Calculated properties

compound; symmetry; theory; volume [Å³/atom]; lab value
Ru2TiSi; Fm-3m; AM05; 13.0; -
Sc₅Ge₃; P6₃/mcm; PBE0; 20.0; -
chalcopyrite CuAlSe₂; I4̄2d; revTPSS; 21.6; volume = 21.54 Å³/atom (diffraction)
CsCl-type TlCl; -; SCAN; 27.8; volume = 29.68 Å³/atom (diffraction)
CaZn₂P₂; P3̄m1; r²SCAN0; 19.1; volume = 19.31 Å³/atom (diffraction)
L12 ScAl3; Pm-3m; PET-OMATPES (a learned potential that was trained on r²SCAN), at its own relaxed structure and not DFT's; 17.1; -
wurtzite-stannite Cu₂CdSiS₄; -; SCAN; 19.0; volume = 19.24 Å³/atom (diffraction)
CsSbS₂; P2₁/c; LDA; 29.9; volume = 32.64 Å³/atom (diffraction)
tetragonal scheelite BiVO₄; -; rev-vdW-DF2; 12.9; BiVO4 (Pbcn): volume = 13.51 Å³/atom (diffraction)
B19 TiPd; -; MACE-MPA-0 (a learned potential that was trained on PBE), at its own relaxed structure and not DFT's; 15.6; TiPd (Pm-3m): volume = 16.08 Å³/atom (diffraction)
EuIr₂Si₂; I4/mmm; vdW-DF2; 18.7; volume = 16.78 Å³/atom (diffraction)
SrB6; Pm-3m; rev-vdW-DF2; 10.4; -
V2GeC; P63/mmc; r²SCAN+D4; 11.6; -
sigma-Ta₂Al; P4₂/mnm; PBEsol; 16.7; -
RbSn₂Br₅; I4/mcm; LAK; 34.7; -
Mg₂Pb; Fm3̄m; r²SCANh; 26.3; volume = 26.38 Å³/atom (293 K, diffraction)
Ni₃₁Si₁₂; P321; r²SCANh; 10.5; volume = 11.01 Å³/atom (diffraction)
Cs₃Bi₂Br₉ perovskite; -; LDA; 35.1; volume = 38.79 Å³/atom (diffraction)
hexagonal close-packed Tb; -; r2SCAN; 32.8; volume = 31.97 Å³/atom (diffraction)
ScSI; Pmmn; HSE06; 32.8; -
CeCu₂Si₂; I4/mmm; PBE; 16.4; volume = 16.59 Å³/atom (198 K, diffraction)
Fe2GeO4; Fd-3m; HSE06; 10.7; volume = 10.63 Å³/atom (diffraction)
tetragonal WB; -; revTPSS; 10.2; volume = 10.27 Å³/atom (diffraction)
cubic Co₃O₄; -; vdW-DF3-opt2; 9.3; volume = 9.43 Å³/atom (296 K, diffraction)
Ni3V2O8; Cmce; rVV10; 10.9; volume = 10.65 Å³/atom (diffraction)
tetragonal TlS; I4/mcm; HSE06; 27.2; volume = 25.76 Å³/atom (diffraction)
BaEr2CuO5; Pnma; PBEsol; 13.1; volume = 13.53 Å³/atom (diffraction)
CaB6; Pm-3m; r2SCAN; 10.1; volume = 10.21 Å³/atom (diffraction)
L12 Pd₃Sn; -; AM05; 15.6; volume = 15.61 Å³/atom (diffraction)
spinel ZnSc₂S₄; -; HSE06; 20.7; -
D023 HfAl₃; I4/mmm; LDA; 16.3; -
rutile TiO2; P42/mnm; vdW-DF3-opt2; 10.4; volume = 10.39 Å³/atom (diffraction)